We ran PBEsol on Sr₂InGa₃O₈ (R3̄m) and found that its average ε∞ is 4.209 and its orientationally averaged refractive index in the long-wavelength limit is 2.052.

We ran PBEsol on Cu substituting for Zn in defect chalcopyrite ZnGa2Se4 (I-4) (1 in 5) and found that its theoretical largest eigenvalue gap in the neighborhood of the Fermi level is 1.327 eV and its theoretical HOMO-LUMO energy gap ΔEHL is 0.000 eV. Measurements on undoped ZnGa2Se4 (I-4) find a band gap of 2.47 eV (powder, 295 K, diffuse reflectance).

We ran HSE06 on the (112̄0) surface of CaPdCuGa (R3m) (film thickness 8.6 Å) (remark: doubtful) and found that its density of states within about 0.2 eV of the Fermi energy is 0.372 states/eV per atom.

When the (101) surface of Zr₃Mn₂Zn (P4/mmm) (film thickness 12.1 Å) is calculated with PBEsol, the density of states within about 0.2 eV of the Fermi energy is 0.893 states/eV per atom, the spin polarization near the Fermi level is -8.13 % and the maximum local spin moment is 3.468 μ_B.

When Zr₂PdAl₃ (P6₃/mmc) is calculated with PET-OMat-S (machine-learned potential) (remark: without LO-TO splitting), the ω_max(Γ) is 431 cm^-1.

When the (112̄0) surface of GaAl₃P₂As₂ (P3m1) (film thickness 9.8 Å) is calculated with PBEsol+D3, the theoretical Eg is 1.49 eV.

When Bi substituting for Se in MgAgSe2O6 (C2/m) (1 in 6) is calculated with LDA (remark: doubtful: the average over energy may be far from the value at the Fermi level itself, and can even change the other way), the density of states within about 0.4 eV of the Fermi energy is 0.298 states/eV per atom.

When fluorite-type NiSi₂ is calculated with PBEsol, the density of states within about 0.4 eV of the Fermi energy is 0.325 states/eV per atom.

When a film, in (001) orientation, of TiPtAu (around 8 Å in thickness, indices relative to the ordered structure's axes) is calculated with r2SCAN, the density of states within about 0.2 eV of the Fermi energy is 0.870 states/eV per atom.

We ran PBEsol on the (001) surface of KAsF₆ (C2/m) (film thickness 8.4 Å) and found that its valence band maximum below the vacuum level is 9.96 eV.

When As substituting for Bi in InBi (P4/nmm) (1 in 16) is calculated with LDA (remark: doubtful: it includes the strain energy of another functional's geometry), the substitution energy E_sub is 0.14 eV.

We ran rSCAN on the (010) surface of orthorhombic BeSiN₂ (film thickness 14.4 Å) and found that its valence band maximum below the vacuum level is 6.70 eV.

When zinc-site nickel in Mg₂LaZn₃ (P6/mmm) (1 out of 18) is calculated with r2SCAN, the density of states within about 0.4 eV of the Fermi energy is 0.453 states/eV per atom.

When BaPdTe (Fdd2) is calculated with HSE06, the lattice parameter a is 4.649 Å, the c is 16.35 Å, the crystal density is 6.981 g/cc, the average nearest-neighbour interatomic distance is 2.982 Å and the average bond length from Ba to its 12 closest atoms is 3.566 Å.

When Cd₂SeTe (Cm) is calculated with HSE06, the theoretical largest eigenvalue gap in the neighborhood of the Fermi level is 1.315 eV and the theoretical HOMO-LUMO energy gap ΔEHL is 1.315 eV.

We ran MACE-MPA-0 (machine-learned potential) on Sn₂Ge₄Te₃S₃ (Pm) (remark: doubtful: it relaxed to a cell whose proportions differ from the given one's by over 8%) and found that its mean atomic volume is 27.9 Å³ per atom.

When the neutral gold self-interstitial in Au₉CuIn₂ (P4/mmm) (24-atom supercell) is calculated with PBEsol, the density of states within about 0.4 eV of the Fermi energy is 0.305 states/eV per atom.

We ran mBEEF on ZnMn₃O₇ (R3̄) (remark: not the ground state) and found that its maximum local spin moment is 2.847 μ_B.

When ZrTiV₂Mo₄N₈ (C2/m) is calculated with PBEsol, the B0 is 340 GPa.

We ran PBEsol on the (001) surface of LaTaO₄ (I4₁/a) (film thickness 8.6 Å) and found that its average nearest-neighbour interatomic distance is 1.961 Å, its film thickness measured between the outermost atomic centers is 7.446 Å and its shortest nearest-neighbor distance is 1.839 Å.

When As substituting for Te (next to 6 Pb) in PbSnSeTe (R-3m) (1 in 8) is calculated with PBEsol, the theoretical HOMO-LUMO energy gap ΔEHL is 0.000 eV.

We ran PBEsol+U on the (100) surface of Cs₂UO₄ (I4/mmm) (film thickness 8.7 Å) and found that its theoretical minimum direct energy gap is 2.252 eV.

We ran r2SCAN on a neutral aluminum monovacancy (site 3 of 6) in GaAl₆P₄As₃ (R3m) (42-atom supercell) and found that its average displacement of first-nearest-neighbor atoms away from the defect site is 0.043 Å and its displacement d_max of the most displaced host atom is 0.059 Å.

When a film, in (100) orientation, of Zr₂ZnAl (thickness ≈ 11 Å, indexed as {110} in the underlying tetragonal cell, In substituted for the outermost Al) is calculated with vdW-DF2, the density of states within about 0.2 eV of the Fermi energy is 0.932 states/eV per atom.

When Fe₂Ir₂Rh₂Pt₃ (Cm) is calculated with MACE-MPA-0 (machine-learned potential) (remark: not the ground state), the mean atomic volume is 14.3 Å³ per atom.

When vanadium-site zirconium in V₂Cr₃ (I4/mmm) (1 out of 10) is calculated with r²SCAN+rVV10, the density of states within about 0.4 eV of the Fermi energy is 0.833 states/eV per atom.

When a (100) film of W2RuNi (about 8 Å thick ({110} on the underlying tetragonal axes), with Ir for the outermost Ni) is calculated with r2SCAN, the density of states within about 0.2 eV of the Fermi energy is 0.959 states/eV per atom.

When a neutral gallium monovacancy (next to 3 N) in Ga₃N₂P (P3m1) (24-atom cell, chemical potentials of the pure elements) is calculated with r²SCAN+D3(BJ), the formation energy E_f is 4.81 eV.

We ran optB86b-vdW on Te substituting for Cl (site 2 of 3) in TcCl3 (R-3m) (1 in 18) and found that its total magnetic moment per cell is 0.940 μ_B and its maximum local spin moment is 0.230 μ_B.

When a free-standing 2D crystal of InSbS (C2/m) (2-layer) is calculated with r²SCAN+D4, the directionally averaged hole effective mass (harmonic mean) is 1.083 m_0.

When CdZnSe₂ (C2) is calculated with r2SCAN, the lattice parameter a is 5.882 Å, the cell length b is 17.77 Å and the c is 5.885 Å.

We ran r2SCAN on Y₃Co₂ (P3̄m1) and found that its ΔEf is 0.04 eV per atom.